Task: estimate the PBEsol result for L21 MnPd$_2$Sb (uniaxially strained by +1.6% along [001], zero transverse strain).
Answer: net magnetization 1.1 μB/atom
In the lab, unstrained MnPd2Sb (Fm-3m) shows a saturation moment per atom of 1.1 μB (powder).

Task: estimate the PBE+U result for FeNiAs2O8 [Pc].
Answer: net magnetization 0.2 μB/atom

Q: What does PW91 give for CoIr [P4/nmm] (ordered, space group P4/nmm, 17% unlike pairs)?
A: The net magnetization is 0.9 μB/atom.

Q: What does r2SCAN give for NiFe$_7$B$_4$ [Cmm2]?
A: The net magnetization is 1.3 μB/atom.

Q: What does PBE give for MnFe3PdNi3 [P4mm] (-1% uniaxial strain along [110])?
A: The net magnetization is 1.8 μB/atom.

Task: estimate the PBE result for MnNiF$_4$ [Cmmm] (keeping the FeNiF$_4$ lattice).
Answer: net magnetization 1.2 μB/atom

Q: What does PBEsol give for Fe$_3$CoPt$_3$Ni$_5$ [Pmmm] (shear strain of +2.25% between the [001] and [100] directions)?
A: The net magnetization is 1.2 μB/atom.

Q: What does PBE give for CrReCo2P2 [Pmn21]?
A: The net magnetization is 0.5 μB/atom.